Calculated properties

When GaSb3S2Se2Te2 in Cm, No. 8 is calculated with B3LYP, the theoretical band gap is 0.95 eV. We ran DD-r2SCANH on C10H6S2 in P-1 and found that its theoretical band gap is 4.30 eV. When SnC in P63mc, No. 186 is calculated with GLLB-SC, the theoretical band gap is 1.33 eV. Experiment gives unstrained LaTaN2O (perovskite) an optical gap of 2.0 eV (powder, from absorption onset wavelength, diffuse reflectance). When LaTaN2O in Fmmm (+0.5% biaxial strain in the (100) plane) is calculated with hybrid DFT (HSE06), the theoretical band gap is 1.63 eV. We ran r2SCAN+D3(BJ) on C2H7N3O2 in P-1, No. 2 (3 GPa) and found that its theoretical band gap is 3.84 eV. When Ag3P11 in Cm, No. 8 (4.5 GPa) is calculated with DFT (r2SCAN), the theoretical band gap is 0.84 eV. When KAlSiO4 in I-4, No. 82 is calculated with hybrid DFT (HSE06), the theoretical band gap is 6.40 eV. We ran hybrid DFT (HSE06) on Ti3Mo5 in P4/mmm, No. 123 ((110) plane strained biaxially by -2.4%) and found that its theoretical band gap is 0.00 eV. We ran DFT-PBEsol on Ta2Mn3Al in Cmmm, No. 65 (fixed V2Mn3Al cell) and found that its theoretical band gap is 0.00 eV. Measurements on SrZnO2 (Pnma) find a band gap of 3.95 eV (nanostructure, optical absorption edge). We ran hybrid DFT (HSE06) on SrZnO2 in Cmcm, No. 63 and found that its theoretical band gap is 3.77 eV. When HgMgTe2 in R3m, No. 160 is calculated with HSE06@PBE, the theoretical band gap is 0.95 eV. When Ta2N2SO in P-1, No. 2 is calculated with hybrid DFT (HSE06), the theoretical band gap is 1.29 eV.